* beta-CdP₂ [P4₃2₁2]: HSE12+SOC calculated smallest direct gap 2.562 eV [experiment: band gap = 2.06 eV (single crystal, 300 K)]
* MgCd₂SeTe₂ [Cm], at 2 GPa: PBEsol calculated smallest direct gap 1.106 eV